DFT results

Experiment gives CaMn2Ge2 (I4/mmm) a volume of 18.92 Å³/atom (diffraction). We ran GGA-PBE on CaMn2Ge2 (I4/mmm, #139) and found that its average volume per atom is 17.5 Å^3/atom.